crystal & space group & case & method & remark & result & lab value \\
\hline
BAlAs2 & P3m1 & - & DFT-PBE & - & K$_0$ 84 GPa & - \\
NbZrO4 & Pc & - & DFT-PBE & - & volume 11.5 Å3/atom & - \\
InGa3Al2N6 & Cm & -1% biaxial strain in the (001) plane & DFT-PBE & - & longest Ga bond length in the first coordination shell 2.016 Å; strain along the (001) plane normal 0.745 % & - \\
AgO4I & I-42m & - & GW (G0W0@PBE) & - & calculated bandgap 1.75 eV & AgO4I (I41/a): band gap 1.69 eV (direct) \\
GaAlAsSb & R3m & +1.6% (0001) biaxial strain, out-of-plane dimension fixed & DFT-PBE & - & energy difference ΔE with respect to the unstrained lattice 5.636 meV/atom; mean biaxial stress (tension positive) 2.038 GPa & - \\
YLuO3 & P3m1 & +3% biaxial strain in the (0001) plane, other dimensions held & DFT-PBE & - & calculated smallest direct gap 3.739 eV & - \\
Ba$_2$ZrTiO$_6$ & P4mm & relaxed from the Cm phase & DFT-PBE & - & static relative permittivity 73.7 & - \\
GeSi$_6$ & R3m & biaxial ε$_∥$ = -1%, (0001) plane & Tersoff (force field) & - & energy difference ΔE with respect to the unstrained lattice 2.734 meV/atom; mean biaxial stress (tension positive) -2.166 GPa & - \\
In$_2$GaSb$_2$As & Imm2 & - & PET-OMAD-S+D3(BJ) (machine-learned potential) & - & K$_0$ 52 GPa & - \\
Hf$_2$ZrTiSe$_8$ & I$\bar{4}$ & - & SevenNet-l3i5 (machine-learned potential) & without LO-TO splitting & top zone-centre optical mode 262 cm-1 & - \\
ordered AlP$_{0.5}$As$_{0.5}$ & P$\bar{4}$m2 & applied [100]–[001] shear of +1.5% & PET-OMAD-S (machine-learned potential) & - & energy difference ΔE with respect to the unstrained lattice 0.808 meV/atom; τ 0.777 GPa & - \\
BiSb$_3$SeTe$_5$ & Cm & biaxial ε$_∥$ = -1.5%, (100) plane & PBE+D3(BJ) & - & longest Bi bond length in the first coordination shell 3.141 Å; strain along the (100) plane normal 1.622 % & - \\
PdPt2 & P-3m1 & on the lattice of PdNi2 & PET-OMat-S (machine-learned potential) & without LO-TO splitting & top zone-centre optical mode 319 cm-1 & - \\
Fe$_5$Co$_2$Ni$_3$ & P4/mmm & - & MACE-MPA-0 (machine-learned potential) & - & wavenumber of the lowest-lying optical phonon at the Brillouin zone centre (negative if imaginary) 58.43 cm-1 & - \\
TaCoAl2 & I4/mmm & - & PET-OMat-S (machine-learned potential) & not the ground state & wavenumber of the lowest-lying optical phonon at the Brillouin zone centre (negative if imaginary) 133.2 cm-1 & - \\
In3ScO6 & R3 & -0.75% biaxial strain in the (0001) plane & DFT-PBEsol & - & energy difference ΔE with respect to the unstrained lattice 1.504 meV/atom; mean biaxial stress (tension positive) -2.375 GPa & - \\
Sb & I41/amd & - & DFT-r2SCAN & - & mass per unit volume 6.955 g cm⁻³; mean nearest-neighbour distance 3.128 Å; unit-cell parameter a 6.051 Å; unit-cell parameter c 3.176 Å; ⟨d⟩ from the Sb site to its 6 NNs 3.144 Å & Sb (hex, R-3m): density 6.697 g/cm³ \\
Sn2Ge3Si3 & Cm & - & DFT-PBE & doubtful: it includes the strain energy of another functional's geometry & formation enthalpy 0.11 eV atom⁻¹ & - \\
3R-MoS2 & R3m & +2.25% biaxial strain in the (0001) plane & SCAN & - & calculated bandgap 0.55 eV & - \\
hexagonal close-packed Mg & - & - & SCAN & - & calculated bandgap 0.00 eV & band gap 0 eV (a metal, no gap) \\
zinc-blende GaP & F-43m & - & DFT-PBEsol & - & K$_0$ 85 GPa & bulk modulus 89 GPa (cubic) \\
SnGe$_2$O$_6$ & C2 & ordered, space group C2, 33% unlike pairs & DFT-r2SCAN & - & energy per atom referenced to the C2-ordered phase with 67% unlike pairs 8.828 meV/atom & - \\
ZrSi5N8 & R-3m & - & DFT-PBE & - & hole effective mass (harmonic mean over directions) 0.634 mₑ; Voigt–Reuss–Hill shear modulus 175.1 GPa; Hill Young's modulus E$_H$ 422.2 GPa; elastic constant C$_{11}$ 519.0 GPa; elastic constant C$_{12}$ 132.4 GPa & - \\
ordered MoSe$_{1.5}$Te$_{0.5}$ & P3m1 & under uniaxial strain of -1% in the [11$\bar{2}$0] direction & HSE06@PBE & - & calculated bandgap 1.01 eV & MoSe1.5Te0.5 (alloy, P63/mmc): optical gap 1.42 eV (1 layer, photoluminescence peak) \\
Hf$_2$Ta$_2$TiSe$_{10}$ & P3m1 & biaxial ε$_∥$ = +1%, (0001) plane & PBE+D3(BJ) & - & unit-cell parameter a 3.593 Å; unit-cell parameter c 30.11 Å; mass per unit volume 7.676 g cm⁻³; mean nearest-neighbour distance 2.619 Å; shortest bond length from Ta to its first coordination sphere 2.622 Å; longest Ta bond length in the first coordination shell 2.624 Å & - \\
InGaSeTe & Ima2 & biaxial ε$_∥$ = -2.4%, (001) plane & PET-OMat-S (machine-learned potential) & - & volume 29.0 Å3/atom & - \\
NaLiV$_2$O$_6$ & C2/c & biaxial ε$_∥$ = -2%, (001) plane & DFT-PBEsol & - & energy difference ΔE with respect to the unstrained lattice 2.570 meV/atom; mean biaxial stress (tension positive) -1.279 GPa & - \\
K$_2$CuGaBr$_6$ & Fm$\bar{3}$m & under 3 GPa & PBE+D3(BJ) & - & volume 26.1 Å3/atom & - \\
BaSrZr$_2$O$_6$ & Amm2 & applied [010]–[001] shear of +4.5% & SevenNet-l3i5+D3(BJ) (machine-learned potential) & - & energy difference ΔE with respect to the unstrained lattice 6.653 meV/atom; τ 3.216 GPa & - \\
rocksalt LaSb & - & under 2 GPa & TPSS & - & volume 33.6 Å3/atom & LaSb (Fm-3m) at ambient pressure: volume 33.93 Å³/atom (diffraction) \\
ordered ZrS$_{0.5}$Se$_{1.5}$ & - & 2D sheet & DFT-PBE & - & formation enthalpy -1.27 eV atom⁻¹ & - \\
Cr3Si-type V$_3$Pt & - & - & MEAM (force field) & - & volume 14.0 Å3/atom & volume 13.89 Å³/atom (diffraction) \\